Calculated properties

Crystal & Space group & Case & Functional & Remark & Formation energy from the elements [eV/atom] & lab value \\
\hline
LaYAgZn & P4mm & - & GGA-PBEsol & - & -0.30 & - \\
HfTiSi$_{2}$O$_{8}$ & Immm & - & r²SCAN & - & -3.08 & - \\
Pt$_{8}$AgAu intermetallic & P2/m & - & vdW-DF-cx & doubtful: it includes the strain energy of another functional's geometry & 0.01 & - \\
Pd2Au & C2/c & - & PET-MAD-S 1.6 (machine-learned potential) & - & -0.02 & - \\
Rb$_{2}$NbBr$_{2}$I$_{4}$ & C2/m & - & HSE & doubtful: it includes the strain energy of another functional's geometry & -1.23 & - \\
TiCu4 & Pnma & - & PET-MAD-S 1.6 (machine-learned potential) & - & -0.09 & formation enthalpy = -27.65 kJ/mol (calorimetry) \\
ZnSb$_{2}$ (zinc antimonide) & P2$_{1}$/c & - & r²SCAN & - & -0.09 & - \\
MoSn$_{4}$S$_{10}$ (molybdenum tin sulfide) & C2/m & two-dimensional (2D) nanosheet, 1 layer & HSE & doubtful: it includes the strain energy of another functional's geometry & -0.43 & - \\
MgZn$_{2}$Te$_{3}$ (magnesium zinc telluride) & C222$_{1}$ & - & r²SCAN & - & -0.72 & - \\
In4SnTe5 & I4/mmm & - & PET-OMAD-S (machine-learned potential) & - & -0.29 & - \\
La$_{4}$Co$_{2}$PdAuC$_{2}$ & I4/mmm & - & r²SCAN & - & -0.48 & - \\
R-Nb$_{2}$O$_{5}$ & C2/m & - & GGA-PBEsol & - & -2.70 & Nb2O5 (phase not stated): formation enthalpy = -455.2 kcal/mol, or -2.82 eV/atom (298 K, combustion calorimetry) \\
BaSrGeO$_{4}$ & P2$_{1}$/m & - & HSE & - & -2.53 & - \\
ordered TaSe$_{0.75}$S$_{1.25}$ & Cm & - & SevenNet-0 (machine-learned potential) & doubtful: it includes the strain energy of another functional's geometry & -0.94 & - \\
Ba$_{3}$Mg$_{2}$Cd$_{2}$Au$_{4}$ intermetallic & Imm2 & - & r²SCAN & - & -0.62 & - \\
VRu$_{3}$Ge$_{2}$ (vanadium ruthenium germanide) & P4/mmm & - & HSE & doubtful: it includes the strain energy of another functional's geometry & -0.49 & - \\